Computed values

SG4 run on NbNi3 [Pmmn], -3% [100] uniaxial strain finished: volume = 11.8 Å³/atom [measured: unstrained NbNi3 (Pmmn): volume = 12.32 Å³/atom (diffraction)]
r²SCAN run on MgAg2GeTe4 [I-42m] finished: formation energy = -0.32 eV/atom
HISS run on Hf2ZrNi4As4 [I-42m] (remark: doubtful) finished: electron effective mass = 0.44 m_e
r2SCANh run on YAuOSe [Cmme] finished: theoretical band gap = 1.28 eV
LDA run on Y2TiLi6 [P6/mmm] finished: magnetic moment = 0.00 μB/atom
rev-vdW-DF2 run on SnGe2Te3 [P2_1/m] finished: volume = 30.0 Å³/atom
GGA-PBEsol run on LiAs3O8 [C2/m] finished: volume = 12.0 Å³/atom
r2SCAN+D3(BJ) run on C4N5Te3 [P-1], P = 4.5 GPa finished: density of states within about 0.4 eV of the Fermi level = 0.191 states/eV per atom
GGA-PBEsol run on Ba2MnIn2O6 [R-3m] finished: volume = 16.4 Å³/atom
HSE12 run on ordered InAs0.875Sb0.125 [P-4m2], +2.4% biaxial strain parallel to (001) finished: theoretical band gap = 0.27 eV
SevenNet-l3i5+D3(BJ) (machine-learned potential) run on ZrGeO4 [I-4m2] finished: bulk modulus = 169 GPa [measured: ZrGeO4 (I41/a): bulk modulus = 238 GPa (high-pressure angle-dispersive powder X-ray diffraction)]
r²SCAN run on CdAu5Zn2 [I4/mmm] finished: volume = 17.1 Å³/atom
r2SCAN+D3(BJ) run on Ti2F3Br3 [Amm2] finished: formation energy = -2.46 eV/atom
GGA-PBEsol run on TiMoTaO6 [P-31c], -3% [11-20] uniaxial strain finished: largest spin moment on one atom = 1.981 μB, energy relative to the unstrained cell = 8.222 meV/atom, uniaxial stress, positive in tension = -7.511 GPa
GGA-PBEsol run on NbAlF5 [Immm] (remark: doubtful: a missing or small moment may come from starting with too little spin, or none) finished: density of states within about 0.2 eV of the Fermi level = 0.953 states/eV per atom
PET-OMat-S (machine-learned potential) run on MnPt6Ni [P4/mmm] finished: formation energy = -0.21 eV/atom
HSE06+D3(BJ) run on NiGa2S4 [C2/m], -1.5% biaxial strain parallel to (001) finished: largest spin moment on one atom = 1.466 μB
GGA-PBEsol run on wurtzite GaAs [P63mc], -1.5% biaxial strain in the (11-20) plane finished: hole mass (harmonic mean over directions) = 0.103 m_e, energy relative to the unstrained cell = 5.148 meV/atom, mean in-plane stress, positive in tension = -2.336 GPa [measured: unstrained GaAs (zincblende, F-43m): hole mass = 0.45 m_e]
HISS run on Li2HgSiSe4 [Fmm2] finished: theoretical band gap = 2.62 eV
TPSSh run on MgCd3S2Se2 [R3m] finished: theoretical band gap = 0.88 eV
GGA-PBEsol run on La2Sn2O7 [Fd-3m], -3% [110] uniaxial strain finished: energy relative to the unstrained cell = 9.022 meV/atom, uniaxial stress, positive in tension = -6.763 GPa
r²SCAN run on CsTcF6 [R-3m], +3% biaxial strain in the (0001) plane (remark: doubtful: two programs disagree under PBEsol) finished: volume = 18.6 Å³/atom
r²SCAN run on Sc2Ni3 [Cmce] finished: bulk modulus = 129 GPa
HSE06 run on TiCoCuZn [F-43m] finished: volume = 13.3 Å³/atom